DFT results

## AlGa3As2Sb2 in P1, P1 order with 46% unlike pairs
PET-OMat-S (machine-learned potential) results
longitudinal sound speed in the polycrystalline material: 4.424 km/s
vt (polycrystal): 2.571 km/s
θD from elastic constants: 283.4 K

## monoclinic tin silicide SnSi11 in #8
GFN1-xTB (tight binding) results
vt (polycrystal): 3.434 km/s
θD from elastic constants: 393.0 K

## monoclinic gallium niobium telluride GaNbTe4 in #10
GGA-PBEsol results
density of states within about 0.2 eV of the Fermi energy: 0.538 states/eV per atom

## hexagonal tungsten mononitride (WN) in #186
GGA-PBEsol results
formation energy: -0.2 eV/atom
experimental value: WN (δ, WC-type, P-6m2): formation enthalpy -24.5 kJ/mol, or -0.127 eV/atom (298 K)

## beta-NaFeO2-type magnesium silicon nitride
LDA results
V/N: 10 A^3/atom

## trigonal Ga4Se3S in #156, under biaxial strain of -4.5% in the (0001) plane
r2SCAN+D3(BJ) results
a: 3.543 Å
c-axis lattice parameter: 32.59 Å
theoretical density: 5.135 g/cm3
⟨dNN⟩: 2.379 Å
smallest first-neighbour distance of selenium: 2.399 Å
distance from Se to its farthest first-shell neighbor: 2.400 Å

## cubic BZO, -2% axial strain in the [111] direction
LDA results
V/N: 14 A^3/atom
experimental value: unstrained BaZrO3 (Pm-3m): volume 14.73 Å³/atom (diffraction)

## MgCd2Zn2Te5 in R3m
MACE-MPA-0 (machine-learned potential) results
wavenumber of the lowest-lying optical phonon at the Brillouin zone centre (negative if imaginary): 21.41 cm-1

## RuRhCo8 in P3m1
GGA-PBE results
V/N: 12 A^3/atom

## trigonal ZrSiC2 in #156, +2% axial strain in the [1-100] direction
LDA results
theoretical electronic band gap: 0.7 eV

## orthorhombic tantala (Ta2O5) in #65, under biaxial strain of +3% in the (001) plane
GGA-PBE results
mh* (harmonic average over directions): 2.316 m0
strain energy per atom: 39.18 meV atom⁻¹
avg. in-plane stress (+ = tension): 14.02 GPa

## WMoS2Se2 in P-6m2
r2SCAN+D3(BJ)-ATM results
remark: doubtful
average ε∞: 11.71

## K2LiFeH6 in P4/mmm
GGA-PBEsol results
net magnetization: 0.2 μB per atom

## orthorhombic GeSb2Se2Te2 in #44, at 0.5 gigapascals
SevenNet-l3i5 (machine-learned potential) results
V/N: 30 A^3/atom

## rhombohedral scandium gallium nitride ScGaN2 in #166
GGA-PBEsol results
c33: 451.2 GPa
c44: 114.1 GPa

## HfCo2Al2 in Pbcm
GGA-PBE results
maximum local spin moment: 0.680 μ_B

## HfTeSe, sheet
GGA-PBEsol results
⟨dNN⟩: 2.719 Å
z_max − z_min of the atomic positions: 3.337 Å
a: 3.794 Å
average Te-site bond length (3 nearest neighbors): 2.874 Å

## monoclinic cobalt nickel silicide Co3Ni2Si10 in #12
r²SCAN results
formation energy: -0.4 eV/atom

## elpasolite CLLC
r²SCAN results
remark: doubtful
mh* (harmonic average over directions): 1.875 m0

## Zr2WSiO8 in R3m, +0.75% uniaxial strain along [0001]
MACE-MPA-0 (machine-learned potential) results
V/N: 26 A^3/atom

## trigonal gallium aluminum nitride Ga3AlN4 in #156, +1.6% strain along [0001], no Poisson relaxation
PBEsol+D3 results
theoretical electronic band gap: 2.2 eV
experimental value: Ga3AlN4 (alloy, P63mc): band gap 3.95 eV (film, 106 nm, 300 K, spectroscopic ellipsometry)

## gallium(III) phosphide (GaP)
GGA-PBEsol results
remark: doubtful
effective mass of electrons: 0.19 m0
experimental value: electron mass 0.35 m_e (zincblende)

## tetragonal calcium indium manganese oxide Ca4In2Mn2O11 in #123
PET-OMat-S (machine-learned potential) results
remark: not the ground state
c11: 257.1 GPa
c12: 100.4 GPa
c13: 59.79 GPa
c33: 155.2 GPa
c44: -82.93 GPa

## trigonal SnSeTe in #156, -2.25% axial strain in the [1-100] direction
PBE+D3(BJ) results
a: 4.049 Å
c-axis lattice parameter: 5.638 Å
theoretical density: 6.670 g/cm3
⟨dNN⟩: 2.875 Å
smallest first-neighbour distance of tellurium: 2.960 Å
distance from Te to its farthest first-shell neighbor: 3.286 Å

## monoclinic Ga2AlPAs2 in #8
SCAN results
theoretical direct gap Eg,dir: 1.738 eV

## rhombohedral intermetallic Pd3Au3Sn2 in #166
revTPSS results
density of states within about 0.2 eV of the Fermi energy: 0.391 states/eV per atom

## tetragonal HZO (HfZrO4) in #88
vdW-DF-cx results
theoretical electronic band gap: 4.2 eV

## ScTaSe2Te2 in P3m1, -2% uniaxial strain along [11-20]
PBE+D3(BJ) results
V/N: 25 A^3/atom

## cubic vanadium nickel silicide VNiSi in #216
LDA results
V/N: 13 A^3/atom

## tetragonal ruthenium cobalt palladium silicide RuCoPdSi6 in #107, under biaxial strain of +2.4% in the (110) plane
GGA-PBE results
strain along the (110) plane normal: -3.066 %

## orthorhombic Al4As3Sb in #38, cell parameters taken from Ga4As3Sb
PET-MAD-S 1.6+D3(BJ) (machine-learned potential) results
bulk modulus B: 66 GPa

## cubic BaSrMnWO6 in #216
GGA-PBEsol results
maximum local spin moment: 4.135 μ_B